| Compound | Space group | Case | Theory | Remark | Result | measured |
|---|---|---|---|---|---|---|
| tetragonal SrMg₃SiN₄ | #88 | - | BEEF-vdW | - | a 11.645 Å; c-axis length 13.653 Å | a = 11.495, c = 13.512 Å (293 K, diffraction) |
| monoclinic Hg₂SO₄ (dimercury sulfate) | #13 | - | rVV10 | - | formation energy from the elements -0.96 eV atom⁻¹ | formation enthalpy -176.5 kcal/mol (291 K) |
| orthopyroxene manganese metagermanate | - | - | HSE | - | Mn spin moment 4.22 μB | ordered moment 4.37 μB (orthopyroxene (enstatite type), for Mn, 1.1 K, first Mn sublattice, neutron diffraction) |
| ReB4 | P63/mmc | - | HSE06+D3 | - | C33 1147 GPa; C44 222 GPa; C66 258 GPa | - |
| alpha-potassium ytterbium double tungstate | - | - | MS2 | - | Yb spin moment 0.95 μB | - |
| C40 niobium disilicide | - | - | RPBE | - | formation energy from the elements -0.53 eV atom⁻¹ | formation enthalpy -32.1 kcal/mol (298 K) |
| dolomite CaMg(CO3)2 | R-3 | - | GGA-PBE | - | C33 105 GPa; C44 36.6 GPa; C66 62.0 GPa | C33 115 GPa (Brillouin scattering), C44 39.8 GPa (dolomite) |
| gamma-copper monoiodide | #216 | - | r²SCANh | - | C33 53.8 GPa; C44 22.2 GPa; C66 22.2 GPa | C44 18.2 GPa (sphalerite) |
| hashemite (barium chromate(VI)) | - | - | RPBE | - | volume 17.1 Å³/atom | volume 15.38 Å³/atom (diffraction) |
| cubic Bi₁₂GeO₂₀ | #197 | at the r2SCAN geometry | r²SCAN with independent particles and G0W0's gap | - | electronic part of the relative permittivity (εel) 5.28 | - |
| InTe | Fm-3m | - | r²SCAN+D4 | without LO-TO splitting | ω_max(Γ) 86 1/cm | - |
| hcp elemental thallium | - | - | r²SCAN+rVV10 | - | crystal cohesive energy 2.35 eV atom⁻¹ | cohesive energy 182.2 kJ/mol (sublimation enthalpy to atoms) |